DFT results

Q: What does GGA-PBE give for HgInNaEu [P4/nmm] (remark: doubtful)?
A: The density of states within about 0.2 eV of the Fermi energy is 1.052 states/eV per atom and the near-EF spin polarization is 43.46 %.

Q: What does MACE-MPA-0 (machine-learned potential) give for Zn2MgO3 [Imm2] (P = 10 GPa)?
A: The volume is 11.5 Å³ per atom.

Task: estimate the SevenNet-l3i5 (machine-learned potential) result for monoclinic zirconia (-1.2% strain applied along the [100] axis).
Answer: volume 12.2 Å³ per atom
Experimentally, unstrained ZrO2 (P21/c) has a volume of 11.88 Å³/atom (diffraction).

Task: estimate the GGA-PBE result for Hf2LaNaO6 [P4/mmm] (P = 9 GPa).
Answer: volume 13.3 Å³ per atom

Q: What does GGA-PBE give for BaTiGe [P4/nmm] (-0.8% biaxial strain in the (001) plane)?
A: The volume is 32.0 Å³ per atom.

Q: What does GW (G0W0@PBEsol) give for silicon carbide [P3m1] (-1.2% (10-10) biaxial strain)?
A: The calculated minimum direct band gap is 3.758 eV.
When unstrained SiC (cubic, F-43m) is measured, the smallest direct gap is 6.0 eV (300 K).

Task: estimate the AM05 result for Ni2CoFe [R-3m] (-1.5% biaxial (0001) strain at constant perpendicular cell length).
Answer: magnetization M 1.31 μB per atom

Task: estimate the rev-vdW-DF2 result for rock-salt lanthanum monoselenide.
Answer: density of states within about 0.2 eV of the Fermi energy 0.532 states/eV per atom and Fermi-surface average of vF 8.047 10⁵ m/s